Calculated properties

With revPBE, we obtain for a freestanding sheet of trigonal SSeZr (P-3m1) (2 layers) an electron affinity of 5.7 eV.
With DFT (LDA), we obtain for a freestanding sheet of rhombohedral AsBiBrNa (R3m) (1 layer) (remark: doubtful) an electron affinity of 4.0 eV.
Calculations on the rhombohedral ordered Hg0.5Zn0.5S0.5Se0.5(11-20) surface (R3m) (6.1 Å film) with DFT-PBE yield an electron affinity of 4.3 eV.
With DFT (LDA), we obtain for a sheet of Sb2Te3 (R-3m) (2 layers) an electron affinity of 4.6 eV.
Calculations on a freestanding sheet of Ge3H (with Br for the outermost H) with DFT-PBEsol yield an electron affinity of 5.1 eV.
Calculations on the rhombohedral MgPbSe2(11-20) surface (R-3m) (8.1 Å film) with SCAN yield an electron affinity of 3.3 eV.
Calculations on a sheet of Sb4SSeTe4 (Pm) (2 layers) with HSE06@PBE (remark: doubtful) yield an electron affinity of 4.9 eV.
Experimentally, S2Sn (P-3m1) has an electron affinity of 4.24 eV. With HSEsol, we obtain for a freestanding sheet of 2H-S2Sn (P-3m1) (4 layers) an electron affinity of 5.1 eV.
Calculations on the orthorhombic BaS2(001) surface (Cmcm) (12.0 Å film) with RPBE yield an electron affinity of 2.8 eV.
With DFT-PBEsol, we obtain for a freestanding sheet of GeS an electron affinity of 3.5 eV.
With WC, we obtain for the orthorhombic ordered In0.2Ga0.8As(100) surface (Imm2) (4.1 Å film) an electron affinity of 3.8 eV.
With DFT (LDA), we obtain for a freestanding sheet of ordered GaSe0.5S0.5 (remark: doubtful) an electron affinity of 4.1 eV.
With DFT-PBEsol, we obtain for the trigonal Be2BiI(11-20) surface (P3m1) (10.3 Å film) (remark: doubtful: the cells may differ in a second way, such as a distortion that only some of them made, so their differences needn't come from the stated change) an electron affinity of 3.5 eV.
With DFT-HSE06, we obtain for the tetragonal NNb(110) surface (I41md) (6.1 Å film) an electron affinity of 2.4 eV.
Measurements on InSe (layered, R3m) find an electron affinity of 4.45 eV (few layers). With DFT (LDA), we obtain for a freestanding sheet of gamma-InSe (2 layers) an electron affinity of 5.0 eV.
With DFT-PBE, we obtain for the monoclinic ordered GaP0.25As0.5Sb0.25(010) surface (Cm) (10.3 Å film) an electron affinity of 4.1 eV.
As measured, O2Zr (phase not stated) has an electron affinity of 2.5 eV. Calculations on the anatase-type O2Zr(110) surface (7.0 Å film) with DFT-PBE yield an electron affinity of 2.4 eV.
As measured, BN (cubic, F-43m) has an electron affinity of -0.3 eV. With DFT (LDA), we obtain for the wurtzite BN(11-20) surface (12.8 Å film) an electron affinity of 3.1 eV.
Calculations on a freestanding sheet of Se2Zr with RPBE yield an electron affinity of 4.9 eV.
With r2SCAN+D3(BJ), we obtain for the (10-10) surface of Ca2NH (P-3m1) (15.0 Å film) an electron affinity of 1.3 eV.
When CdTe (zinc blende, F-43m) is measured, the electron affinity is 4.28 eV (300 K). With HSE06@PBE, we obtain for the (110) surface of zinc-blende CdTe (F-43m) (6.9 Å film) an electron affinity of 3.4 eV.
Calculations on the (11-20) surface of LiCuCl2 (P3m1) (3.9 Å film) with DFT-PBE yield an electron affinity of 2.6 eV.
With PBE+D3, we obtain for a freestanding sheet of monoclinic AgAlCl4 (C2/m) (2 layers) an electron affinity of 3.2 eV.
With HSE06@PBE, we obtain for the trigonal HgMgS3Zn(11-20) surface (P3m1) (6.0 Å film) an electron affinity of 3.6 eV.
Calculations on a freestanding sheet of GaSb3Se4Te2 with r2SCAN+D3(BJ) (remark: doubtful) yield an electron affinity of 4.6 eV.
Calculations on the (010) surface of Mg2SnS3 (Immm) (8.2 Å film) with DFT-r2SCAN yield an electron affinity of 3.2 eV.
Calculations on the orthorhombic ordered In0.5Al0.5N(010) surface (Pmc21) (17.4 Å film) with HSE06@PBE yield an electron affinity of 4.0 eV.
Calculations on the orthorhombic ordered Mg0.25Zn0.75O(010) surface (Amm2) (7.8 Å film) with AM05 yield an electron affinity of 5.2 eV.
With TPSS, we obtain for the alpha-AlHO2(010) surface (7.1 Å film) an electron affinity of 2.3 eV.
With DFT-PBEsol, we obtain for the rock salt ClCs(001) surface (Fm-3m) (6.9 Å film) an electron affinity of 1.1 eV.
With DFT-r2SCAN, we obtain for the monoclinic AlGa3N3P(010) surface (Cm) (5.0 Å film) an electron affinity of 3.8 eV.
With DFT-PBEsol, we obtain for the trirutile O6Sb2Zn(001) surface (4.7 Å film) an electron affinity of 6.1 eV.